First-principles data

r²SCAN+rVV10 predicts that Ge$_{2}$MoO$_{7}$ (P2$_{1}$/c, #14) has a volume of 10.2 Å³ per atom.

r²SCAN+rVV10 predicts that ZrSeS (P2/m, #10) has a volume of 24.4 Å³ per atom.

r2SCAN predicts that intermetallic TiNbNi$_{2}$ (P4/mmm, #123) has a volume of 13.7 Å³ per atom.

HSE06+D3 gives CuSnP (copper tin phosphide) (Pnma, #62) a volume of 18.4 Å³ per atom.

r2SCAN predicts that AcAgAlNbO$_{6}$ (R3, #146) has a volume of 11.9 Å³ per atom.

r2SCAN gives GdSc$_{3}$O$_{6}$ (gadolinium scandium oxide) (Pnma, #62) a volume of 12.3 Å³ per atom.

r2SCAN gives ZrCo2Ag (Pmma) a volume of 15.4 Å³ per atom.

r²SCANh gives V2O3 (C2/c) a volume of 10.0 Å³ per atom. As measured, it has a volume of 10.01 Å³/atom (diffraction).

r2SCAN gives Nb3Mo2C (P4/nmm) (no spin) a volume of 14.9 Å³ per atom.

r2SCAN predicts that Li$_{5}$CaF$_{7}$ (lithium calcium fluoride) (Cmcm, #63) has a volume of 9.3 Å³ per atom.

r2SCAN gives Zn$_{2}$N (zinc nitride) (P$\bar{6}$m2, #187) a volume of 12.7 Å³ per atom.

r2SCAN gives CuPd2F6 (P21/c) a volume of 13.1 Å³ per atom.

r²SCAN+rVV10 gives Bi$_{2}$MnHfS$_{6}$ (bismuth manganese hafnium sulfide) (Pbcn, #60) a volume of 22.0 Å³ per atom.

r2SCAN predicts that ZrO2 (P63/mmc) has a volume of 10.5 Å³ per atom. Experiment gives ZrO2 (P21/c) a volume of 11.74 Å³/atom (diffraction).

HSE06 gives Ba$_{2}$LuO$_{3}$(O$_{2}$) (P2$_{1}$/c, #14) a volume of 17.2 Å³ per atom.

r²SCAN+rVV10 predicts that BiCuTiO$_{4}$ (bismuth copper titanium oxide) (Pc, #7) has a volume of 12.9 Å³ per atom.

r²SCAN+rVV10 predicts that Fr6Te2S (I4/mmm) has a volume of 55.7 Å³ per atom.

r²SCAN+rVV10 predicts that CoBTe3 (P4/nmm) has a volume of 22.7 Å³ per atom.

r²SCAN+rVV10 predicts that Sc$_{2}$Te$_{2}$Se (Immm, #71) has a volume of 27.6 Å³ per atom.

r2SCAN gives rock-salt CaSe (Fm-3m) a volume of 26.1 Å³ per atom.

PBEsol gives MnP-type vanadium arsenide a volume of 14.7 Å³ per atom.

r2SCAN gives SrInRhO4 (P2/c) a volume of 14.6 Å³ per atom.

r²SCAN+U predicts that SrAcFePaO6 (Pc) has a volume of 14.9 Å³ per atom.

PBEsol gives intermetallic Mn$_{3}$Ni$_{2}$Be$_{20}$Al$_{5}$ (C2, #5) a volume of 9.0 Å³ per atom.